Computed values

Pd3HfSe5 [R3]
functional: GGA-PBEsol
density of states N(E) averaged over approximately E$_{F}$ ± 0.2 eV: 0.270 states/eV per atom
modulus of rigidity (Hill average): 35.10 GPa
Young's modulus (Voigt–Reuss–Hill average): 94.13 GPa
C$_{11}$: 163.2 GPa
C$_{12}$: 79.31 GPa
C$_{13}$: 83.86 GPa

TiNi2Ge [P63/mmc], on the lattice of ZrNi2Ge
functional: r2SCAN meta-GGA
density of states N(E) averaged over approximately E$_{F}$ ± 0.2 eV: 0.839 states/eV per atom

cubic diplatinum silicide [Fm-3m]
functional: r2SCAN meta-GGA
density of states N(E) averaged over approximately E$_{F}$ ± 0.2 eV: 0.547 states/eV per atom
Fermi velocity averaged over the Fermi surface: 5.283 10⁵ m/s

ZrAl2 [P6/mmm], -1.5% uniaxial strain along [1-100]
functional: r2SCAN meta-GGA
density of states N(E) averaged over approximately E$_{F}$ ± 0.2 eV: 0.349 states/eV per atom
Fermi velocity averaged over the Fermi surface: 6.899 10⁵ m/s
elastic strain energy: 2.275 meV per atom
uniaxial stress (tension positive): -2.916 GPa

orthorhombic Y$_{3}$GaSe$_{2}$ (yttrium gallium selenide) [Immm], (001) plane strained biaxially by +2%, remaining dimensions unchanged
functional: optB88-vdW
density of states N(E) averaged over approximately E$_{F}$ ± 0.2 eV: 0.262 states/eV per atom

NbW2Mo [F-43m]
functional: rSCAN
remark: doubtful
density of states N(E) averaged over approximately E$_{F}$ ± 0.2 eV: 0.398 states/eV per atom

trigonal Al$_{3}$BP$_{3}$Sb [P3m1], at p = 6 GPa
functional: HSE06 hybrid DFT
density of states N(E) averaged over approximately E$_{F}$ ± 0.2 eV: 0.105 states/eV per atom

orthorhombic Nb-Ni compound Nb$_{2}$Ni [Fmmm]
functional: r2SCAN+rVV10
density of states N(E) averaged over approximately E$_{F}$ ± 0.2 eV: 0.781 states/eV per atom
Fermi velocity averaged over the Fermi surface: 4.704 10⁵ m/s

hexagonal Pd-In-Al compound Pd$_{2}$InAl [P6$_{3}$/mmc]
functional: mBEEF
density of states N(E) averaged over approximately E$_{F}$ ± 0.2 eV: 0.296 states/eV per atom
relative energy vs. the P4/mmm polymorph: 54.31 meV per atom

tetragonal Ni$_{2}$ZnGe (nickel zinc germanide) [P4/mmm]
functional: GGA-PBEsol
density of states N(E) averaged over approximately E$_{F}$ ± 0.2 eV: 0.457 states/eV per atom
Fermi velocity averaged over the Fermi surface: 5.671 10⁵ m/s
modulus of rigidity (Hill average): 41.39 GPa
Young's modulus (Voigt–Reuss–Hill average): 115.2 GPa
C$_{11}$: 274.2 GPa
C$_{12}$: 85.78 GPa

Mn2GaC MAX phase [P63/mmc]
functional: r2SCAN meta-GGA
density of states N(E) averaged over approximately E$_{F}$ ± 0.2 eV: 0.371 states/eV per atom
spin polarisation in the vicinity of the Fermi level: -34.75 %
largest local spin magnetic moment μ$_{spin}$: 2.537 Bohr magnetons
experiment: Mn2GaC (P63/mmc): ordered moment = 1.51 μB (film, 150 nm, for Mn, 300 K, neutron diffraction)

hcp cadmium metal, at p = 1.5 GPa
functional: r2SCAN+SOC
density of states N(E) averaged over approximately E$_{F}$ ± 0.2 eV: 0.198 states/eV per atom
Fermi velocity averaged over the Fermi surface: 15.05 10⁵ m/s